Sb4S2Se3Te (Pm) by PET-OMAD-S+D3(BJ) (machine-learned potential) (remark: without LO-TO splitting) => top zone-centre optical mode 244 1/cm
Cu3PSe4 (Pmn2_1), +2% [100] uniaxial strain by GW (G₀W₀@r2SCAN) (remark: doubtful: the result may owe much to the strain of another method's geometry) => calculated band gap E_g 0.60 eV [experiment: unstrained Cu3PSe4 (Pmn21): band gap = 1.35 eV (optical band gap)]
ScGaCu2S4 (I-4) by r2SCAN meta-GGA (remark: doubtful) => orientationally averaged effective hole mass (harmonic average) 2.956 m_e
GaAg2Cd6 (P-3m1) by SOGGA => density of states N(E) averaged over approximately E_F ± 0.2 eV 0.275 states/eV per atom
MoWO6 (P4mm) by WC (remark: doubtful: the gap is so narrow that the bands may be crossed or inverted) => calculated minimum direct energy gap 0.148 eV
Cr4Mo2V3 (P-3m1) by r2SCAN+rVV10 (remark: doubtful: it includes the strain energy of another functional's geometry) => formation energy per atom 0.05 eV/atom
Al5Cu3NiIr (P4mm) by BEEF-vdW => calculated band gap E_g 0.00 eV
Sr3Bi2Se6 (R-3m) by HSE06+D3 => unit-cell parameter a 4.287 Å, lattice parameter c 61.75 Å, crystal density 5.851 g/cm^3, mean distance to the closest neighbouring atom 3.004 Å
In2CuAuO2Se2 (P-4m2), constrained to the AuCuBi2O2Se2 lattice by r2SCAN meta-GGA => density of states N(E) averaged over approximately E_F ± 0.2 eV 0.270 states/eV per atom
NiKSbBr2Cl4 (C2) by r2SCAN+rVV10 => calculated band gap E_g 1.76 eV
Zr2SrCaO6 (I-42m), under 4 GPa by DFT (PBEsol) => volume 13.0 Å³/atom
NpAlGa (P6/mmm), P6/mmm order with 40% unlike pairs by HSE06 hybrid DFT => net magnetization 1.46 μB per atom
Pb2AlCo2 (P-3m1) by DFT-LDA => lowest optical phonon frequency at Γ (imaginary shown as negative) 64.52 1/cm
CoTa2 (I4/mcm), +2% biaxial strain parallel to (110) by r2SCAN meta-GGA => unit-cell parameter a 6.077 Å, lattice parameter c 5.067 Å, crystal density 14.95 g/cm^3, mean distance to the closest neighbouring atom 2.582 Å, smallest first-neighbour distance of cobalt 2.533 Å, d_max from Co to its first coordination shell 2.637 Å [experiment: unstrained CoTa2 (I4/mcm): a = 6.116, c = 4.969 Å (diffraction)]
InGeTe3 (P-31m) by PET-OMAD-S (machine-learned potential) (remark: doubtful: it includes the strain energy of another functional's geometry) => formation energy per atom -0.15 eV/atom
HfCo2Ni2Al3 (P-4m2) by r2SCAN meta-GGA => volume 12.6 Å³/atom